Simulation summary

* zinc bismuth selenide (ZnBi2Se4) (R-3m), free-standing 2D crystal, 1 layer thick: PBE+D3(BJ) formation energy -0.35 eV/atom
* Hf2GaSi (Pmn21): PBEsol formation energy -0.75 eV/atom
* GeSi5 (Imm2): LDA (remark: doubtful: it includes the strain energy of another functional's geometry) formation energy 0.01 eV/atom
* bismuth ruthenium oxide (BiRuO3) (R3c): PBE formation energy -0.93 eV/atom
* ordered Hf0.5Zr0.5STe0.5Se0.5, free-standing 2D crystal: PBE (remark: doubtful: it includes the strain energy of another functional's geometry) formation energy -1.33 eV/atom
* In3Al3Sb2P2As2 (Cm): PBEsol formation energy -0.23 eV/atom
* Ga10AlInP10As2 (P1): PET-MAD-S 1.6 (machine-learned potential) formation energy -0.35 eV/atom
* MgZn4S2O3 (Cm): LDA (remark: doubtful: it includes the strain energy of another functional's geometry) formation energy -1.48 eV/atom
* Mo-Ru-Al compound MoRu2Al (Fm-3m): PBE (remark: doubtful: it includes the strain energy of another functional's geometry) formation energy -0.29 eV/atom
* molybdenum carbide (MoC) (F-43m): PBE (remark: doubtful: it includes the strain energy of another functional's geometry) formation energy 0.40 eV/atom; vs experimental value: MoC (phase not stated): formation enthalpy -2 kcal/mol, or -0.0434 eV/atom (298 K)
* ordered GaP0.25As0.5Sb0.25 (Cm): PET-OMat-S (machine-learned potential) formation energy -0.27 eV/atom
* ZrSeS2 (Pm), free-standing 2D crystal, 1 layer thick: LDA (remark: doubtful: it includes the strain energy of another functional's geometry) formation energy -1.27 eV/atom
* ordered Co2Hf0.5Zr0.5SiGe (Amm2): LDA formation energy -0.73 eV/atom
* WMoO6 (Amm2): PBE (remark: doubtful: it includes the strain energy of another functional's geometry) formation energy -2.00 eV/atom
* K3AuSi3Ge (Pmn21): PET-MAD-S 1.6 (machine-learned potential) formation energy -0.21 eV/atom
* tetradymite-type Bi2Te2Se: r2SCAN+D3(BJ) formation energy -0.34 eV/atom; vs experimental value: formation enthalpy -0.2106 eV/atom (powder, 298 K, EMF of concentration cells)